{"compound": "tetragonal VAs2", "space_group": "I4/mmm", "method": "WC", "DOS within ~0.2 eV of E_F [states/eV per atom]": 0.660, "Fermi velocity averaged over the Fermi surface [10⁵ m/s]": 5.179}
{"compound": "L12 FePt3", "space_group": "Pm-3m", "system": "+0.8% biaxial strain in the (001) plane", "lab value": "unstrained FePt3 (Pm-3m): volume = 14.42 Å³/atom (diffraction)", "method": "SCAN+rVV10", "remark": "not the ground state", "average volume per atom [Å³/atom]": 14.2}
{"compound": "tetragonal Ni4Zr3", "space_group": "I4/mmm", "method": "MACE-MPA-0 (machine-learned potential)", "lowest zone-center optical phonon frequency (negative if imaginary) [cm⁻¹]": 60.13}
{"compound": "monoclinic Bi3Sb2Te2", "space_group": "C2/m", "method": "PET-OMAD-S (machine-learned potential)", "average volume per atom [Å³/atom]": 33.9}
{"compound": "Cd3ZnTe4", "space_group": "P-43m", "method": "PBEsol", "remark": "without LO-TO splitting", "top zone-centre optical mode [cm⁻¹]": 166}
{"compound": "monoclinic NiMn2PdPt2Ru2", "space_group": "C2/m", "method": "r²SCAN", "remark": "doubtful", "mean bond length between the Ru site and its 12 nearest neighbours [angstrom]": 2.695}
{"compound": "monoclinic ScHOSe", "space_group": "P21/m", "method": "PBEsol", "average volume per atom [Å³/atom]": 14.0}
{"compound": "tetragonal ZnFeMn2C", "space_group": "P4/mmm", "method": "PET-OMat-S (machine-learned potential)", "Hill-averaged shear modulus G_H [GPa]": 70.68, "Young's modulus E in the Hill approximation [GPa]": 183.1, "single-crystal elastic constant C11 [GPa]": 275.4, "single-crystal elastic constant C12 [GPa]": 54.28, "single-crystal elastic constant C13 [GPa]": 90.48, "single-crystal elastic constant C33 [GPa]": 331.1}
{"compound": "hexagonal Ag3Co2Sc3", "space_group": "P-62m", "method": "MS-PBEl", "formation energy from the elements [eV per atom]": -0.23}
{"compound": "monoclinic C14H24Pb2", "space_group": "C2/m", "method": "M05-2X", "theoretical band-gap energy [eV]": 8.10}
{"compound": "tetragonal SnRh6Mo", "space_group": "P4/mmm", "system": "-1% biaxial strain parallel to (001)", "method": "MGGAC", "theoretical band-gap energy [eV]": 0.00}
{"compound": "hexagonal TaTi5", "space_group": "P-62m", "system": "-1.2% [0001] uniaxial strain", "method": "r²SCAN", "mean transverse strain ε_trans [%]": 0.346}